Measurements on Mg2Si (Fm-3m) find a shear modulus of 47.6 GPa (single crystal, isotropic average of measured single-crystal elastic constants) and a Young's modulus of 120 GPa (antifluorite). r²SCAN gives Mg2Si (Fm-3m) a shear modulus of elasticity of 51 GPa and a Young's modulus (Y) of 119 GPa.
r²SCAN gives ThCoSi₂ (Cmcm, #63) a shear modulus of elasticity of 80 GPa and a Young's modulus (Y) of 203 GPa.
r²SCAN gives MgAuCd (P-62m) a shear modulus of elasticity of 24 GPa and a Young's modulus (Y) of 65 GPa.
PBE gives LaEuAl₂O₆ (R32, #155) a shear modulus of elasticity of 100.3 GPa and a Young's modulus (Y) of 253 GPa.
r²SCAN+rVV10 gives TlAgS (P4/nmm) a shear modulus of elasticity of 6 GPa and a Young's modulus (Y) of 17 GPa.
r²SCAN predicts that BaCu2Te2 (Pnma) has a shear modulus of elasticity of 22 GPa and a Young's modulus (Y) of 59 GPa.
r²SCAN gives ZrV₂Be₂B₂ (Cmmm, #65) a shear modulus of elasticity of 117 GPa and a Young's modulus (Y) of 286 GPa.
r²SCAN+rVV10 predicts that Cd3Si13P12Cl10 (P31m) has a shear modulus of elasticity of 15 GPa and a Young's modulus (Y) of 39 GPa.